First-principles data

Crystal, Symmetry, Case, Functional, Calculated band gap [eV], lab value
Au, Fm-3m, "(11-20) surface, 10.3 Å film", r²SCAN, 0.00, "bulk Au (Fm-3m): band gap 0 eV (a metal, no gap)"
TaWB, "P4/mbm, No. 127", -, HSE06, 0.00, -
ordered PbS0.4Se0.2Te0.4(010), "Imm2, No. 44", 9.3-Å-thick slab, r²SCAN, 1.12, -
BaPdO3, "C2/m, No. 12", -, MS0, 2.36, -
CsRbPdSe2(100), "Imm2, No. 44", 3.8-Å-thick slab, rev-vdW-DF2, 0.19, -
Ti3WNi2(101), "P4/mmm, No. 123", 11.7-Å-thick slab, HSE06, 0.00, -
Ruddlesden-Popper strontium orthotitanate(001), -, 12.5-Å-thick slab, HSEsol, 3.51, "bulk Sr2TiO4 (I4/mmm): band gap 3.52 eV (powder, 295 K, diffuse reflectance)"
ZrWGe, "Pnma, No. 62", -, HSEsol+SOC, 0.00, -
Pd4AuIn(100), "C2/m, No. 12", 12.6-Å-thick slab, HSE06, 0.00, -
VAlF5(001), "Immm, No. 71", 3.8-Å-thick slab, r2SCAN+D3(BJ)-ATM, 1.34, -
RuTlF6(11-20), "R-3m, No. 166", 7.7-Å-thick slab, HSE06, 3.33, -
Pd8Al2Sb, "C2/m, No. 12", -, HSE06, 0.00, -
Ir2Ni, -, "(001) film, parent-cubic {110} orientation, thickness of about 12 Å, with replacement of the outermost iridium by rhodium", HSE06, 0.00, -
MgRuCoGe, "F-43m, No. 216", -, HSE06, 0.00, -
TlHgCl3(010), "Pnma, No. 62", 6.4-Å-thick slab, HISS, 4.67, "bulk TlHgCl3 (Pnma): band gap 2.74 eV (single crystal, 292 K, optical absorption edge)"
CaZnGe(11-20), "P6_3/mmc, No. 194", 8.5-Å-thick slab, r2SCAN+rVV10, 0.29, -
HfAu5(100), "C2/m, No. 12", 8.8-Å-thick slab, HSE06, 0.00, -
SnPtO4, Cmmm, "(010) surface, 9.9 Å film", HSE06, 0.33, -
RuPd5GeSi2(110), "Amm2, No. 38", 3.5-Å-thick slab, HSE06, 0.00, -
CaMgAg5, "I-4m2, No. 119", -, BEEF-vdW, 0.00, -
Y2CuGa, P4/mmm, "(110) surface, 7.3 Å film", HSE06, 0.00, -
Y5CuGa4(110), "P4/mmm, No. 123", 9.8-Å-thick slab, HSE06, 0.00, -
CsKZnSn(010), "Ama2, No. 40", 12.3-Å-thick slab, PBEsol, 0.00, -
Mg3Zr4, -, "(101) film, parent-cubic {771} orientation, thickness of about 9 Å, with replacement of the outermost magnesium by indium", HSE06, 0.00, -
ordered CsCl0.75Br0.25, "I4/mmm, No. 139", -, revTPSS, 5.07, -
HfTi2C(100), "Cmmm, No. 65", 4.6-Å-thick slab, r2SCAN+SOC, 0.00, -
Ag3Cu, P-6m2, "(11-20) surface, 8.4 Å film", HSEsol, 0.00, -
ZrTi2SnSe8, C2/m, -, LDA, 0.00, -
MoVTe4, "Cm, No. 8", "sheet, 1-layer slab", r2SCAN+D3(BJ), 0.00, -
Pt2Sn3(10-11), "R-3c, No. 167", 11.1-Å-thick slab, HISS, 0.00, -
BaNbRhAs2, I-4m2, "(100) surface, 6.1 Å film", PBEsol, 0.00, -
V5Au(100), "Cmmm, No. 65", 6.5-Å-thick slab, mBEEF, 0.00, -